formula; symmetry; case; method; remark; result; lab value
cubic Hf3N4; I-43d; -; DFT (PBEsol); doubtful; ε(0) 35.2; Hf3N4 (amorphous): static permittivity = 30 (film, grown by atomic layer deposition)
GaAl2N3; Cm; Cm order with 50% unlike pairs; HSE03; -; computed Eg^dir 4.278 eV; GaAl2N3 (alloy, P63mc): band gap = 4.87 eV (film, optical transmittance and reflectance)